How well do first-principles methods describe C18H14CuN8 (P-1)?

Volume. Calculations give 10.6 Å³/atom with r²SCAN+rVV10. Experiment gives 11.55 Å³/atom (293 K, diffraction).